Calculated properties

GGA-PBE gives In₇BAs₈ (space group Pmm2, no. 25) a theoretical band gap of 0.00 eV.

HSE06@PBE predicts that ordered ZnS₀.₅Se₀.₅ (space group P3m1, no. 156) (uniaxial ε_[11-20] = +1.5%, ε_⊥ = 0) has a theoretical band gap of 2.31 eV.

r2SCAN+rVV10 predicts that GeGaSbS₄ (space group R3m, no. 160) (remark: doubtful: so small a gap may close between the k-points) has a theoretical band gap of 0.03 eV.

PBEsol+U gives Ba₂AlNbO₆ (space group P4/mmm, no. 123) (in the Ba₂FeNbO₆ lattice) a theoretical band gap of 0.34 eV.

Experimentally, unstrained InN (P63mc) has a band gap of 0.7 eV (photoluminescence). r²SCAN predicts that InN ((0001) biaxial strain, ε = +1.5%) (remark: doubtful: the gap is so narrow that the bands may be crossed or inverted) has a theoretical band gap of 0.03 eV.

As measured, unstrained SiC (3C, F-43m) has a band gap of 2.3 eV (indirect). HSE06@PBE predicts that 3C-SiC (space group F-43m, no. 216) ((001) biaxial strain, ε = +3%) has a theoretical band gap of 1.76 eV.

rVV10 gives ScLuAl₂S₆ (space group P2₁/c, no. 14) a theoretical band gap of 0.92 eV.

Experiment gives unstrained SiO2 (phase not stated) a band gap of 8.8 eV (approximate value). PBE+D3(BJ) predicts that α-cristobalite SiO₂ (sheared by +2.25% between the [001] and [100] axes) has a theoretical band gap of 6.35 eV.

GGA-PBEsol predicts that CdMg₃Sn₂O₈ (space group Imm2, no. 44) has a theoretical band gap of 2.02 eV.

optB88-vdW predicts that Zn2SnGeO6 (space group R3) (+2.4% biaxial strain in the (0001) plane, other dimensions held) has a theoretical band gap of 1.04 eV.

GGA-PBE gives ZrPt₂NiSi₄ (space group Pm, no. 6) (uniaxial ε_[001] = +2.4%, ε_⊥ = 0) a theoretical band gap of 0.00 eV.

PBE+D4 gives a two-dimensional (2D) nanosheet of LiBr (biaxially strained in plane by +0.8%) a theoretical band gap of 5.35 eV.

When SnO (P4/nmm) is measured, the band gap is 0.7 eV (indirect, optical absorption). LDA predicts that SnO (space group Cmce, no. 64) has a theoretical band gap of 1.23 eV.

GGA-PBEsol gives In4P3As (space group R3m) a theoretical band gap of 0.20 eV.

GGA-PBEsol predicts that PbGe₃Si₂N₈ (space group Pm, no. 6) has a theoretical band gap of 1.17 eV.

As measured, GaAlO3 (alloy, R-3c) has a band gap of 6.45 eV (film, XPS energy-loss onset). HSE06@PBE gives beta-GaAlO₃ a theoretical band gap of 5.07 eV.

r2SCAN+rVV10 gives PdPtSe₂ (space group R3m, no. 160) (in the PdPtTe₂ lattice) a theoretical band gap of 0.00 eV.

PBE0 gives Y₂InGaO₆ (space group R3, no. 146) a theoretical band gap of 5.22 eV.

LDA (VWN) gives SrNbO₃ (space group Pm-3m, no. 221) (in the SrFeO₃ lattice) a theoretical band gap of 0.00 eV.

GGA-PBEsol predicts that FeMnPtNi (space group Pmmm, no. 47) (ε_biax = +3% in the (001) plane, all other strains zero) has a theoretical band gap of 0.00 eV.

As measured, SrO (Fm-3m) has a band gap of 5.8 eV. GW (G0W0 from PBE) predicts that rock-salt SrO (space group Fm-3m, no. 225) has a theoretical band gap of 4.89 eV.

Measurements on H2O (ice, P63/mmc) find an optical gap of 7.4 eV (ultraviolet absorption edge). HSE06@PBE predicts that ice VIII (H₂O) has a theoretical band gap of 7.16 eV.

GGA-PBE predicts that Y2Sc3In2N7 (space group Imm2) has a theoretical band gap of 0.98 eV.

In the lab, HfS2 (P-3m1) shows a band gap of 1.9 eV. HSE06@PBE gives HfS2 (space group I41/amd) a theoretical band gap of 1.58 eV.

HSE06@PBE gives CsHClF (space group Ima2) (-1.5% biaxial strain in the (010) plane) a theoretical band gap of 6.68 eV.

GLLB-SC gives CdZnS2 (space group P3m1) (-1% uniaxial strain along [0001]) a theoretical band gap of 2.78 eV.

GGA-PBE gives Cs₂CuScI₆ (space group Fm-3m, no. 225) a theoretical band gap of 1.47 eV.

GGA-PBE predicts that Ti₃WSi₈ (space group Amm2, no. 38) (+1% [100] uniaxial strain) has a theoretical band gap of 0.00 eV.

When PbHfO3 (perovskite, Pbam) is measured, the band gap is 3.4 eV (optical measurement). r²SCAN predicts that PbHfO₃ (space group I4/mcm, no. 140) has a theoretical band gap of 2.68 eV.

GFN1-xTB (tight binding) gives ordered Hf₀.₂₅Zr₀.₇₅Se₂ (space group P-43m, no. 215) a theoretical band gap of 0.44 eV.

GGA-PBE gives Mo₂Ga (space group P6₃/mmc, no. 194) a theoretical band gap of 0.00 eV.

vdW-DF-cx predicts that Sc₂Si₂O₇ (space group P2₁/m, no. 11) (in the Y₂Si₂O₇ lattice) has a theoretical band gap of 4.01 eV.